S8Ti2VZr (P2/m) | SevenNet-0 (machine-learned potential) | K0 52 GPa
akimotoite (MgSiO3) (R-3) | rigid-ion Morse (force field) | VRH shear modulus G 76.79 GPa | aggregate Young's modulus Y (VRH) 203.0 GPa | C11 361.7 GPa | C12 154.0 GPa | C13 81.93 GPa | C33 354.0 GPa; vs measured: shear modulus 130 GPa (Brillouin scattering), C11 472 GPa (ilmenite, single crystal), C12 168 GPa (ilmenite, single crystal), C13 70 GPa (ilmenite, single crystal), C33 382 GPa (ilmenite, single crystal); MgSiO3 (phase not stated): Young's modulus 90 GPa (ceramic)
CuNi (C2/m) | MACE-MPA-0 (machine-learned potential) | volume per atom 11.4 Å³/atom
C3Si2 (I-4m2), under +1.8% shear between [110] and [001] | DFT-PBE | calculated minimum direct energy gap 1.577 eV
K5AuCO (R3m) | DFT-PBE | D(E) averaged from about 0.2 eV below to about 0.2 eV above EF 0.835 states/eV per atom
orthorhombic Br2Ca, (100) in-plane biaxial strain of +1.2% | vdW-DF-cx | minimum optical phonon frequency ω_min at the Γ point (imaginary modes negative) 47.29 cm-1
Ge5Si (P-3m1), -3% (0001) biaxial strain, out-of-plane dimension fixed | DFT (LDA) | E(ε) − E(0) 26.83 meV atom⁻¹ | mean in-plane stress (negative in compression) -7.062 GPa
BiSbSeTe2 (R3m) | HSE06@PBE (remark: doubtful: the gap is so narrow that the bands may be crossed or inverted) | calculated energy gap 0.04 eV
beta-quartz O2Si, (11-20) in-plane biaxial strain of -1.2% | DFT-PBEsol | E(ε) − E(0) 2.541 meV atom⁻¹ | mean in-plane stress (negative in compression) -2.453 GPa
Li2O6SbTa (R3) | DFT-PBE (remark: without LO-TO splitting) | ω_max(Γ) 814 cm-1
ZnGeN2 (P3m1) | PW91 | relative energy vs. Pna21 ordering 194.9 meV atom⁻¹
CuO (P42/mmc), under uniaxial strain of +2% in the [110] direction | PET-MAD-S 1.6 (machine-learned potential) (remark: without LO-TO splitting) | ω_max(Γ) 544 cm-1; vs measured: unstrained CuO (monoclinic (tenorite), C2/c): highest zone-centre phonon 625 cm⁻¹ (powder, 300 K, Raman spectroscopy)